Computed values

Within DFT-PBEsol, VCr₂AlB₄ (Pmmm) is found to have a mean atomic volume of 9 A^3/atom. WGe₂ (P6₂22) was studied in DFT-HSE06, where its mean atomic volume equals 15 A^3/atom. RbMgIrCl₆ (P312) was studied in PET-MAD-S 1.6 (machine-learned potential), where its mean atomic volume equals 28 A^3/atom. Within PET-MAD-S 1.6 (machine-learned potential), SrMoS3 (Pm-3m) is found to have a mean atomic volume of 21 A^3/atom. W₂AlInS₈ (C2/m) (C2/m configuration, 100% heteroatomic pairs) was studied in DFT-PBEsol, where its mean atomic volume equals 19 A^3/atom. Cu₂ZnGeS₄ (Ama2) was studied in DFT-r2SCAN, where its mean atomic volume equals 19 A^3/atom. SrMg₂Hg₂ (I4/mmm) was studied in DFT-r2SCAN, where its mean atomic volume equals 26 A^3/atom. C2H6Cd (P21/c) was studied in optPBE-vdW, where its mean atomic volume equals 11 A^3/atom. Measurements on it find a volume of 11.16 Å³/atom (150 K, diffraction). Within MACE-MPA-0 (machine-learned potential), Lu2RhCuGe4 (Amm2) is found to have a mean atomic volume of 18 A^3/atom. Pb₃Sn₂ZnS₆ (C2/m) was studied in PBEsol0, where its mean atomic volume equals 24 A^3/atom. TiPdGe (P6̄2m) (+0.8% strain applied along the [0001] axis) was studied in vdW-DF3-opt2, where its mean atomic volume equals 16 A^3/atom. When unstrained TiPdGe (P-62m) is measured, the volume is 15.52 Å³/atom (293 K, diffraction). Sb₂Ga₂P₃As (P3m1) was studied in DFT-PBEsol, where its mean atomic volume equals 24 A^3/atom.